compound; space group; system; functional; remark; result; lab value
Pb2HfRuO6; P4/mmm; -; LDA; doubtful: it includes the strain energy of another functional's geometry; energy of formation -2.19 eV per atom; -
ordered In0.5Ga0.5AlSeS2; #6; -; PBEsol; -; "hole mass (harmonic mean over directions) 0.712 m_e; energy of mixing from InGaAl2Se6 and InGaAl2S6 in the Pm structure 7.963 meV/atom"; -
wurtzite magnesium telluride; #186; (10-10) surface, 7.9 Å film; r2SCAN+D4; -; ionization potential 6.08 eV; -
LaSc2BiO6; R3; neutral Bi interstitial, 30-atom cell, from the pure elements; revPBE; doubtful: it includes the strain energy of another functional's geometry; defect formation energy 7.46 eV; -
CoNiSi2; P21; (100) surface, 4.4 Å film; PBE; -; density of states within about 0.2 eV of the Fermi level 0.622 states/eV per atom; -
lithium metaaluminate; #92; -; PBE; -; "lattice constant a 5.228 Å; lattice constant c 6.303 Å"; a = 5.169, c = 6.268 Å (γ, tetragonal)
Ga2Al2SnO8; C2/m; -; MACE-MPA-0 (machine-learned potential); -; bulk modulus 145 GPa; -
ordered In0.25Ga0.5Al0.25P; #8; (010) surface, 5.9 Å film; PBEsol; -; ionization potential 5.63 eV; -
ordered Ga0.5Al0.5P; #160; (11-20) surface, 7.7 Å film; HSE06@PBE; -; ionization potential 6.03 eV; -
SnHfSeS3; #12; -; r2SCAN+rVV10; -; energy of formation -1.13 eV per atom; -
ordered W0.5Mo0.5B2; #160; Se atom occupying a B lattice site (site 2 of 4), 1 in 16; LDA; -; substitution energy 3.80 eV; -
Ge2Si3C3Sn2; P3m1; P substituting for Sn (3-fold site), 1 in 6; PBE; -; density of states within about 0.4 eV of the Fermi level 0.194 states/eV per atom; -
ordered Cd0.5Hg0.5Te; -; thin (11-20)-oriented layer, about 9 Å thick ({110} on the underlying cubic axes), with Se for the outermost Te; BLYP; -; electron affinity 4.29 eV; -
LaCsS2; #166; -; PBEsol; -; "lattice constant a 4.285 Å; lattice constant c 23.78 Å"; a = 4.303, c = 24.088 Å
Sn7Si; P3m1; neutral Sn vacancy (site 6 of 7), 32-atom cell; r2SCAN; -; "mean outward shift of the defect site's first shell of neighbours -0.324 Å; largest shift of a host atom 0.499 Å"; -
AlBN2; P3m1; neutral Al-on-B antisite, under -1% of biaxial strain in the (0001) plane, 36-atom cell; PBE0@PBE; doubtful; calculated widest gap near the Fermi level 6.118 eV; -
PtSnS2Se2; #6; nanosheet, 2 layers; PBE; doubtful: the k-points may have missed a band edge, or a crossing of bands; mean electron mass 1.41 electron masses; -
BiSb3Te6; #6; nanosheet, 2 layers; PBE+D3(BJ); -; cleavage energy 0.45 J/m²; -
ScYLa2O6; #8; (010) surface, 3.7 Å film; HSE06; -; calculated band gap 4.25 eV; -
AlGaZnO4; #74; Li atom occupying a Zn lattice site, 1 in 4; PBEsol; doubtful; net spin moment of the cell 0.985 μB; -
MgSi; #2; (010) surface, 5.8 Å film; BLYP; doubtful: it includes the strain energy of another functional's geometry; surface energy 0.43 J/m²; -
Hf2SnPbSi4O16; Imm2; -; HSEsol; -; calculated band gap 2.90 eV; -
GaCl2; Pnna; (001) surface, 4.7 Å film; WC; -; ionization potential 6.66 eV; -
cerium(IV) oxide; #141; (100) surface, 6.4 Å film; revPBE+D3(BJ); -; electron affinity 3.54 eV; CeO2 (Fm-3m): electron affinity = 4 eV (from conduction band minimum versus vacuum)